Simulation summary

Calculations on Ba3Ti2SnO9 [No. 25] (+1.6% [100] uniaxial strain) with SevenNet-0 (machine-learned potential) yield a mean atomic volume of 14.0 Å^3/atom.

With DFT (PBEsol), we obtain for NbMo3 [No. 10] (remark: without LO-TO splitting) a top zone-centre optical mode of 266 cm^-1.

Calculations on HfW3N4 [No. 65] with vdW-DF-C09 yield a mean atomic volume of 10.5 Å^3/atom.

With DFT (PBE), we obtain for Bi2S2Te [I41md] a calculated energy gap of 1.38 eV.

With DFT (PBE), we obtain for In [No. 166] (remark: doubtful: the k-mesh, or the interpolation on it, may be too coarse) an average nearest-neighbor distance ⟨d_NN⟩ of 3.239 Å, a lattice constant a of 3.608 Å, a unit-cell parameter c of 7.442 Å and a ⟨d⟩ from the In site to its 3 NNs of 3.239 Å.

Calculations on FeIr3Sn4 [R3] with DFT (PBE) (remark: not the ground state; doubtful: it includes the strain energy of another functional's geometry) yield an enthalpy of formation of 0.03 eV per atom.

With MACE-MPA-0+D3(BJ) (machine-learned potential), we obtain for AgCl [P63/mmc] a mean atomic volume of 25.2 Å^3/atom. In experiments on AgCl (Fm-3m), the volume is 21.33 Å³/atom (diffraction).

With DFT (PBEsol), we obtain for BaAlBO3F2 [No. 190] an enthalpy of formation of -3.22 eV per atom.

Calculations on MgZn4S5 [No. 160] (biaxially strained by -1.5% in the (0001) plane) with r2SCAN meta-GGA (remark: without LO-TO splitting) yield a top zone-centre optical mode of 411 cm^-1.

Calculations on TiVO4 [No. 15] with revPBE (remark: doubtful: it includes the strain energy of another functional's geometry) yield an enthalpy of formation of -2.60 eV per atom.

With MACE-MPA-0 (machine-learned potential), we obtain for BaCaZr2O6 [No. 225] a mean atomic volume of 14.9 Å^3/atom.

Calculations on InGa3N3As [No. 156] with DFT-LDA yield a mean atomic volume of 14.7 Å^3/atom.

With PET-MAD-S 1.6+D3(BJ) (machine-learned potential), we obtain for InGa2AlSe4 [P3m1] a compression modulus of 34 GPa.

Calculations on 15R-SiC [No. 160] with DFT (PBEsol) yield a mean atomic volume of 10.6 Å^3/atom. Experiment gives SiC (P3m1) a volume of 10.34 Å³/atom (diffraction).

With DFT-LDA, we obtain for HgBr2 [No. 137] (biaxially strained by -2% in the (001) plane) (remark: without LO-TO splitting) a top zone-centre optical mode of 177 cm^-1.

Calculations on GeSi3C3Sn [No. 156] with WC (remark: doubtful: it includes the strain energy of another functional's geometry) yield an enthalpy of formation of 0.39 eV per atom.